In3Al2P4Sb (space group R3m, no. 160)
functional: DFT-PBEsol
mean atomic volume: 25.1 A^3/atom

BaCaSn3O8 (space group Cm, no. 8)
functional: DFT (r2SCAN)
mean atomic volume: 15.0 A^3/atom

FeBiO4 (space group Cmmm)
functional: hybrid DFT (HSE06)
maximum site-projected spin moment: 4.219 μ_B

BeCd2Zn2S5 (space group Imm2, no. 44)
functional: DFT-PBEsol
remark: without LO-TO splitting
ω_max(Γ): 533 cm-1

AgCuV2O4 (space group P-6m2, no. 187)
functional: hybrid DFT (HSE06)
remark: doubtful: it relaxed to a cell whose proportions differ from the given one's by over 8%
theoretical bandgap: 1.88 eV

AgCuCdSiTe4 (space group I-4, no. 82), (110) plane strained biaxially by -1%
functional: hybrid DFT (HSE06)
theoretical bandgap: 1.13 eV

WAs2 (space group C2/m, no. 12), uniaxial strain ∥ [010]: +3%, transverse dimensions constant
functional: PET-OMat-S (machine-learned potential)
lowest Γ-point phonon frequency excluding acoustic modes (imaginary reported as negative): 116.5 cm-1

Y4Te3S4 (space group C2/m, no. 12)
functional: MACE-MPA-0 (machine-learned potential)
formation energy from the elements: -1.71 eV per atom

Sn4CdTe5 (space group I4/m)
functional: MVS
electronic density of states near the Fermi level (within about 0.2 eV): 0.083 states/eV per atom

CsCu3S2 (space group C2/m)
functional: DFT (LDA)
theoretical bandgap: 0.73 eV

YCd2SbO6 (space group R3)
functional: DFT (r2SCAN)
formation energy from the elements: -2.09 eV per atom

β-Ge3N4, (10-10) plane strained biaxially by -3%
functional: DFT-PBEsol
remark: without LO-TO splitting
ω_max(Γ): 935 cm-1
observed: unstrained Ge3N4 (Fd-3m): highest zone-centre phonon 856 cm⁻¹ (powder, Raman spectroscopy)

PdMn3B2 (space group Fmm2)
functional: r2SCAN-L
electronic density of states near the Fermi level (within about 0.2 eV): 0.725 states/eV per atom
spin polarisation near the Fermi level: 11.16 %
maximum site-projected spin moment: 3.022 μ_B

Sn2AsSe (space group R-3m, no. 166)
functional: SCAN+rVV10
formation energy from the elements: -0.15 eV per atom

CaTl2I4 (space group C2/m, no. 12), uniaxial strain ∥ [010]: -3.6%, transverse dimensions constant
functional: evGW0@PBEsol
theoretical lowest direct band-gap energy E_dir: 3.942 eV

La2SbO2 (space group I4/mmm)
functional: OFR2
electronic density of states near the Fermi level (within about 0.2 eV): 0.178 states/eV per atom